{"compound": "zinc-blende magnesium telluride", "system": "(1 1 0) face, t_film = 20.7 Å", "method": "GGA-PBE", "calculated smallest direct gap [eV]": 2.433, "measured": "bulk MgTe (F-43m): band gap = 3.5 eV (quoted in the Experimental column of Table 1)"}